Calculated properties

Compound  Space group  Case  Functional  Remark  Result  experiment
Zn2TiPbO6  R3, No. 146  -  HSE06 hybrid DFT  -  calculated smallest valence-to-conduction band gap at the same k-point 3.492 eV  -
Ti4As5  I4/m, No. 87  -  MS-B86bl  doubtful: it includes the strain energy of another functional's geometry  E_f -0.8 eV per atom  -
TiWTaC3  P3m1, No. 156  -  DFT (PBEsol)  -  volume per atom 10 Å^3/atom  -
Cu2NiSiO4  P2/m, No. 10  +0.8% uniaxial strain parallel to [001]  PBE0  without LO-TO splitting  highest phonon wavenumber at q = 0 (without LO–TO splitting) 797 cm^-1  -
KrH2  P42/mnm, No. 136  -  HSE06 hybrid DFT  -  calculated band gap 9.9 eV  -
hexagonal zinc telluride  P63mc, No. 186  -  r2SCAN meta-GGA  -  volume per atom 29 Å^3/atom  volume 27.59 Å³/atom (diffraction)
RbSr2Ca3  P4/mmm, No. 123  constrained to the BaSr2Ca3 lattice  PBEsol+D3(BJ)  -  DOS near E_F (about ±0.2 eV) 1.126 states/eV per atom  -
InCuHfSe3  Cmcm, No. 63  -  r2SCAN meta-GGA  -  E_f -0.9 eV per atom  -
In3Ga5Se5S3  P3m1, No. 156  -  rVV10  -  hole eff. mass (directional harmonic avg.) 0.140 m_0; polycrystalline shear modulus in the Voigt-Reuss-Hill approximation 16.81 GPa; Hill Young's modulus E_H 42.70 GPa; C11 78.62 GPa; C12 24.39 GPa  -
CuC2N3 (copper(I) dicyanamide)  Cmcm, No. 63  +2% (010) biaxial strain  HSE06+D3  -  volume per atom 15 Å^3/atom  -
ScAl3N4  Amm2  -  r2SCAN meta-GGA  -  highest Gamma-point phonon wavenumber of the calculated cell 818.0 cm^-1  -
chalcopyrite magnesium silicon nitride  I-42d, No. 122  +1.5% uniaxial strain parallel to [110]  DFT (PBEsol)  -  lowest Γ-point phonon frequency excluding acoustic modes (imaginary reported as negative) 282.3 cm^-1; average lattice thermal conductivity at 300 K 54.12 W/(m K); κ_ph(300 K) perpendicular to the c axis 56.85 W/(m K); c-axis κ_lat at 300 K 48.65 W/(m K); average lattice thermal conductivity of the isotopically pure crystal at 300 K 57.11 W/(m K)  unstrained MgSiN2 (Pna21): thermal conductivity 23 W/(m K) (polycrystal, 300 K), thermal conductivity 23 W/(m K) (ceramic, 300 K)
TaNb5N6  P-62m, No. 189  -  DFT (PBEsol)  -  E_f -1.3 eV per atom  -
NbZn2  I4/mmm, No. 139  -  TM  doubtful: the cell isn't fully relaxed  DOS near E_F (about ±0.2 eV) 0.296 states/eV per atom; Fermi-surface average of v_F 6.781 10⁵ m/s  -
MgHfN2  I41/amd, No. 141  -  PET-MAD-S 1.6 (machine-learned potential)  -  average lattice thermal conductivity at 300 K 15.88 W/(m K); κ_ph(300 K) perpendicular to the c axis 15.29 W/(m K); c-axis κ_lat at 300 K 17.05 W/(m K); average lattice thermal conductivity of the isotopically pure crystal at 300 K 16.22 W/(m K)  -
SiSSe  Ima2, No. 46  -  SevenNet-0+D3(BJ) (machine-learned potential)  -  volume per atom 25 Å^3/atom  -
LaPtAl3  I4mm  -  DFT (PBEsol)  without LO-TO splitting  highest phonon wavenumber at q = 0 (without LO–TO splitting) 340 cm^-1  -
Cd2Sn3O8  C2/m  -  r2SCAN meta-GGA  -  ε(0) 10  -
ScTiS  P4/nmm, No. 129  -  SevenNet-0 (machine-learned potential)  -  C44 20.22 GPa; Hill-averaged Poisson ratio 0.340  -
ZrZnAg  I4mm, No. 107  -  r2SCAN meta-GGA  -  E_f -0.1 eV per atom  -
CdZn4SeTe4  Imm2  -  r2SCAN meta-GGA  -  volume per atom 29 Å^3/atom  -
TiTaNb2W4  C2/m  -  rev-vdW-DF2  doubtful: it includes the strain energy of another functional's geometry  E_f 0.0 eV per atom  -
B3PAsSb  P3m1, No. 156  -  DFT (PBEsol)  -  effective mass of electrons 0.33 m_0  -
LaGe2  I41/amd  on the lattice of LaSi2  TPSS  -  DOS near E_F (about ±0.2 eV) 0.453 states/eV per atom  -
NiSn  P63/mmc  +0.75% uniaxial strain along [0001]  HSEsol  -  volume per atom 16 Å^3/atom  unstrained NiSn (P63/mmc): volume 18.18 Å³/atom (diffraction)
Sc4PSe3  Pm-3m, No. 221  ε_biax = +2% in the (111) plane, all other strains zero  HSE06 hybrid DFT  without LO-TO splitting  highest phonon wavenumber at q = 0 (without LO–TO splitting) 273 cm^-1  -
Ta2V3  Fmmm, No. 69  P = 4 GPa  PBEsol+DMFT  -  largest persistent d-electron local moment in the paramagnet 0.336 μB; largest instantaneous d-shell magnetic moment 1.905 μB; mass enhancement m*/m 1.235  -
Ge3Si  C2/m, No. 12  -  HSE06 hybrid DFT  -  calculated band gap 1.0 eV  -
CsRb5Au4I2  C2, No. 5  -  DFT (PBEsol)  -  polycrystalline shear modulus in the Voigt-Reuss-Hill approximation 4.80 GPa; Hill Young's modulus E_H 12.53 GPa; highest Gamma-point phonon wavenumber of the calculated cell 94.89 cm^-1; ΔE_mix vs. Immm Cs3Au2I and Immm Rb3Au2I 0.615 meV per atom; Hill-averaged Poisson ratio 0.304; longitudinal wave speed c_L in a polycrystal 1.846 km/s  -
CaMgZn2Cd  I-4m2, No. 119  -  PET-MAD-S 1.6 (machine-learned potential)  without LO-TO splitting  highest phonon wavenumber at q = 0 (without LO–TO splitting) 229 cm^-1  -
EuNiGe3  I4mm, No. 107  -  r2SCAN meta-GGA  -  DOS near E_F (about ±0.2 eV) 0.501 states/eV per atom; degree of spin polarisation around E_F 37.14 %; maximum local spin moment 6.801 μB  -
Ta2WMo3  Amm2, No. 38  -  EAM (force field)  -  bulk modulus K 251 GPa  -